Calculated properties

Task: estimate the MACE-MPA-0 (machine-learned potential) result for monoclinic Lu₃YCa₂O₈ [Cm].
Answer: volume 13.7 A^3/atom

Task: estimate the PET-MAD-S 1.6 (machine-learned potential) result for La4AsTe3 [R-3m].
Answer: volume 32.8 A^3/atom

Task: estimate the DFT (PBEsol) result for tetragonal SnAg₁₂GeS₂O₁₆ [I-4m2].
Answer: volume 13.8 A^3/atom

Task: estimate the HSE06 hybrid DFT result for tetragonal CaSrS₄ [P4/nbm].
Answer: volume 22.4 A^3/atom

Q: What does CHGNet 0.3.0 (machine-learned potential) give for rhombohedral SmCsS₂ [R-3m]?
A: The volume is 31.0 A^3/atom.

Q: What does rigid-ion Morse (force field) give for monoclinic Li2ZrO3 [C2/c]?
A: The volume is 10.1 A^3/atom.

Q: What does r2SCAN meta-GGA give for orthorhombic Ag₂CsBr₂Cl [Ama2]?
A: The volume is 33.4 A^3/atom.

Q: What does DFT (PBEsol) give for tetragonal AuNi₂Zr₂ [P4/mbm]?
A: The volume is 15.9 A^3/atom.

Task: estimate the HSE06 hybrid DFT result for orthorhombic CaCs₂Se₂ [Ibam].
Answer: volume 42.6 A^3/atom

Task: estimate the DFT-LDA result for KHSeO3 [P-1].
Answer: volume 12.9 A^3/atom

Task: estimate the r2SCAN meta-GGA result for CaScSe2 [R-3m].
Answer: volume 22.8 A^3/atom

Q: What does BEEF-vdW give for orthorhombic Tl₂Al₄Ga₃Hf₃ [F222]?
A: The volume is 18.9 A^3/atom.

Task: estimate the LAK result for cubic Fe₄Co₈SiGe₃ [Pm-3m].
Answer: volume 11.9 A^3/atom

Task: estimate the r2SCAN meta-GGA result for cubic PtCaSi [P2₁3].
Answer: volume 21.3 A^3/atom

Q: What does MACE-MPA-0 (machine-learned potential) give for cubic IrV₃ [Fm-3m]?
A: The volume is 13.6 A^3/atom.
As measured, IrV3 (Pm-3n) has a volume of 13.70 Å³/atom (diffraction).

Task: estimate the MACE-MPA-0+D3(BJ) (machine-learned potential) result for orthorhombic HRhS₂ [Pmn2₁].
Answer: volume 15.8 A^3/atom

Q: What does r2SCAN+D3(BJ) give for rhombohedral BiScTe₃ [R3m]?
A: The volume is 32.1 A^3/atom.

Task: estimate the MACE-MPA-0 (machine-learned potential) result for tetragonal Cu₄Ca₂SiAs₃ [P-4m2].
Answer: volume 17.6 A^3/atom

Task: estimate the optB88-vdW result for monoclinic WNbS₃Se [Pm].
Answer: volume 19.7 A^3/atom

Task: estimate the HSE06 hybrid DFT result for hexagonal InLa₆Ge₂ [P-62m].
Answer: volume 31.1 A^3/atom

Task: estimate the r2SCAN meta-GGA result for Ti5Ni3 [Im-3m].
Answer: volume 14.0 A^3/atom

Task: estimate the PET-OMat-S+D3(BJ) (machine-learned potential) result for Ba3SrZr2S4Te4 [Amm2].
Answer: volume 30.4 A^3/atom

Q: What does DFT (PBEsol) give for orthorhombic Al₄AuAg₃O₈ [Imm2]?
A: The volume is 11.0 A^3/atom.

Task: estimate the DFT (PBEsol) result for YPdGa2Al4 [P4/mmm].
Answer: volume 18.1 A^3/atom

Q: What does DFT (PBEsol) give for monoclinic Au₂Cu₂Pd [C2/m]?
A: The volume is 14.5 A^3/atom.

Task: estimate the DFT (PBEsol) result for monoclinic Hf₄NO [P2₁/c].
Answer: volume 15.0 A^3/atom

Q: What does r2SCAN meta-GGA give for V6NiPt3 [Amm2]?
A: The volume is 13.5 A^3/atom.

Q: What does MACE-MPA-0 (machine-learned potential) give for tetragonal CuZr₂Hf [P4/mmm]?
A: The volume is 20.1 A^3/atom.

Q: What does PET-OMat-S (machine-learned potential) give for α-MnS?
A: The volume is 15.4 A^3/atom.
As measured, it has a volume of 17.82 Å³/atom (diffraction).

Q: What does r2SCAN meta-GGA give for monoclinic Al₂ScY₃N₆ [C2/m]?
A: The volume is 12.4 A^3/atom.

Q: What does r2SCAN meta-GGA give for tetragonal ScNdGe [I4/mmm]?
A: The volume is 24.9 A^3/atom.

Q: What does SevenNet-0 (machine-learned potential) give for hexagonal PbHf₃ [P6₃/mmc]?
A: The volume is 22.5 A^3/atom.